| Compound | Space group | System | Functional | Remark | Result | experimental value |
|---|---|---|---|---|---|---|
| Au<sub>3</sub>RbNI | P3m1 | - | DFT (PBE) | doubtful: it relaxed to a cell whose proportions differ from the given one's by over 8% | average volume per atom 32 A^3/atom | - |
| NbTi<sub>4</sub>N<sub>5</sub> | I4/mmm | - | DFT (PBEsol) | - | average volume per atom 10 A^3/atom | - |
| BaSrHfZrO6 | Pmmm | +1% uniaxial strain along [001] | DFT-LDA | - | CBM effective mass 0.47 m₀ | - |
| Na<sub>3</sub>PS<sub>4</sub> | P-42<sub>1</sub>c | - | HSE06@PBE | - | calculated band gap 3.2 eV | band gap = 4.05 eV (powder, UV-vis diffuse reflectance) |
| Al2O3 | Pnnm | - | DFT (PBEsol) | doubtful | directionally averaged hole effective mass (harmonic mean) 2.319 m₀ | - |
| Cd5ZnSSe5 | Cm | +2.4% uniaxial strain along [010], other dimensions held | HSE06@PBE | - | calculated band gap 1.4 eV | - |
| MoWS2Se2 | P-6m2 | -0.75% biaxial strain in the (0001) plane | PET-MAD-S 1.6+D3(BJ) (machine-learned potential) | - | E<sub>strained</sub> − E<sub>unstrained</sub> 1.745 meV atom⁻¹; half-trace of the in-plane stress tensor (compression negative) -2.041 GPa | - |
| HfWO<sub>4</sub> | Cmmm | cell parameters taken from WTiO<sub>4</sub> | DFT (PBE) | - | nearest-neighbor distance averaged over all atoms 1.978 angstrom; ⟨d⟩ from the Hf site to its 6 NNs 2.020 angstrom | - |
| Ir<sub>2</sub>ThSi<sub>2</sub> | P4/nmm | -1.5% equibiaxial strain in (001) | DFT (PBEsol) | doubtful | mean density of states in a window of roughly ±0.2 eV centred on E<sub>F</sub> 0.519 states/eV per atom; E<sub>strained</sub> − E<sub>unstrained</sub> 7.244 meV atom⁻¹ | - |
| CrNa<sub>6</sub>O<sub>5</sub> | Cmcm | - | r2SCAN meta-GGA | - | largest local spin magnetic moment μ<sub>spin</sub> 2.110 Bohr magnetons | - |
| Hf<sub>3</sub>BC<sub>2</sub> | I4/mmm | at 12 gigapascals | rev-vdW-DF2 | - | mean density of states in a window of roughly ±0.2 eV centred on E<sub>F</sub> 0.261 states/eV per atom | - |
| MnGeSe3 | R3 | - | DFT (PBEsol) | not the ground state | mean density of states in a window of roughly ±0.2 eV centred on E<sub>F</sub> 0.670 states/eV per atom; largest local spin magnetic moment μ<sub>spin</sub> 3.057 Bohr magnetons | - |